According to DFT (LDA), Y2Ag2Al3 (space group C2/m) (remark: doubtful: it includes the strain energy of another functional's geometry) has an energy of formation of -0.44 eV per atom.
According to mBEEF, Cd2SnSTe2 (space group P-3m1) (at the lattice parameters of SnGe2STe2) has a density of states within about 0.2 eV of the Fermi level of 0.151 states/eV per atom.
In the lab, Fe3Si (Fm-3m) shows a net moment of 1.2 μB/atom (roughly). According to MN15-L, Fe3Si (space group Fm-3m) has a net moment of 1.77 μB per atom.
According to MEAM (force field), Ag7Cu (space group R-3m) (-3% biaxial strain in the (0001) plane) has a volume of 15.7 Å³ per atom.
According to r2SCAN+D3(BJ)-ATM, C4H12F4O2Se2Sn2 (space group P-1) (at 2 gigapascals) has a hole mass (harmonic mean over directions) of 1.913 m_e.
At the DFT-PBEsol level, Ta2NaRbO6 (space group Amm2) shows a volume of 12.7 Å³ per atom.
At the optB88-vdW level, Fe3Se (space group Cmcm) (remark: doubtful: it includes the strain energy of another functional's geometry) shows an energy of formation of 0.16 eV per atom.
At the DFT-r2SCAN level, chalcopyrite zinc tin phosphide (ε_biax = +1% in the (001) plane) shows an onset of strong absorption (10 per μm) of 2.167 eV, a reflectance at 589 nm of 36.71 %, a refractive index at 589 nm of 4.038, an extinction coefficient at 589 nm of 0.374, a refractive index at 193 nm of 1.480 and an extinction coefficient at 193 nm of 2.543.
According to v2-sregTM, nickel tantalate (space group Cmmm) (remark: not the ground state) has a net moment of 0.22 μB per atom.
At the mTASK level, SrTa2V2O11 (space group Cm) shows a calculated band gap of 3.84 eV.
At the DFT-HSE06 level, Mn2Zn5Sb (space group I4mm) (remark: not the ground state) shows a net moment of 0.00 μB per atom.
In experiments on Cl (Cmce), the volume is 27.89 Å³/atom (55 K, diffraction). According to r2SCAN+D3(BJ), chlorine (space group P21/c) (remark: doubtful) has a volume of 26.9 Å³ per atom.
According to DFT-HSE06, Zn4IrMn (space group C2/m) (+1% [100] uniaxial strain) has a calculated band gap of 0.00 eV.
At the DFT-r2SCAN level, InGa6Sb7 (space group R3m) shows a volume of 29.8 Å³ per atom.
At the DFT-PBEsol level, Bi2Ca2S7 (space group Imma) shows a volume of 24.5 Å³ per atom.
According to PBE0-1/3, carbon monoxide (space group Pnma) has a calculated band gap of 9.32 eV.